Calculated properties

When strontium nickel oxide (Sr₃Ni₂O₅) in Cm is calculated with DFT-r2SCAN, the highest spin moment of any atom is 0.950 μB.

When MnCaSSe in R3m is calculated with AM05 (remark: not the ground state), the highest spin moment of any atom is 4.420 μB.

When Nb₂FeAlBa₄O₁₂ in Amm2 (+3% [010] uniaxial strain) is calculated with DFT-PBE, the highest spin moment of any atom is 3.912 μB, the E(ε) − E(0) is 6.936 meV atom⁻¹ and the uniaxial stress (tension positive) is 5.453 GPa.

We ran PBE+U on the Sr-Eu-Au compound SrEu₂Au₂ in R3̄ and found that its highest spin moment of any atom is 6.780 μB.

When magnesium iron oxide (MgFeO₂) in Pmmm ((001) plane strained biaxially by +0.5%) is calculated with DFT-PBEsol, the highest spin moment of any atom is 3.373 μB.

We ran PBE+U on V2Sb2Ga2O9 in Pbam and found that its highest spin moment of any atom is 1.860 μB.

We ran DFT-HSE06 on tantalum chromium nitride (TaCrN₂) in P4/mmm (+4.5% equibiaxial strain in (001), other strain components zero) and found that its highest spin moment of any atom is 3.271 μB.

We ran PBE+U on bismuth iron nickel oxide (Bi₂FeNiO₆) in R3 and found that its highest spin moment of any atom is 4.220 μB.

When CrFe3V4O16 in C2 is calculated with PBE+U, the highest spin moment of any atom is 4.310 μB.

We ran PBE+U on FeZn4O5 in P1 and found that its highest spin moment of any atom is 3.720 μB.

As measured, unstrained SrMnO3 (4-layer polytype, C2221) has an ordered moment of 2.27 μB (for Mn, neutron powder diffraction). When strontium manganese oxide (SrMnO₃) in C222₁ (+3% equibiaxial strain in (001), other strain components zero) is calculated with DFT-PBEsol (remark: not the ground state), the highest spin moment of any atom is 2.687 μB and the average of the two in-plane principal stresses (tension taken as positive) is 7.967 GPa.

As measured, MnBaO3 (P63/mmc) at ambient pressure has an ordered moment of 1.31 μB (for Mn, 1.7 K, neutron powder diffraction). We ran DFT-PBEsol on 2H-MnBaO₃ in P6₃/mmc (P = 4.5 GPa) (remark: not the ground state) and found that its highest spin moment of any atom is 2.644 μB.

In experiments on NiCO3 (R-3c), the ordered moment is 1.9 μB (for Ni, at 4.5 K, by neutron diffraction, on a powder). When NiCO₃ in R3̄c is calculated with DFT-PBEsol, the highest spin moment of any atom is 1.509 μB.

When ordered Na₀.₇₅Li₀.₂₅FeSe₂ in P1 is calculated with DFT-PBEsol, the highest spin moment of any atom is 3.155 μB.

We ran DFT-PBE on CrScBC in Pmmn and found that its highest spin moment of any atom is 0.000 μB.

We ran DFT (LDA) on copper gallium fluoride (CuGaF₄) in R3̄m and found that its highest spin moment of any atom is 0.073 μB.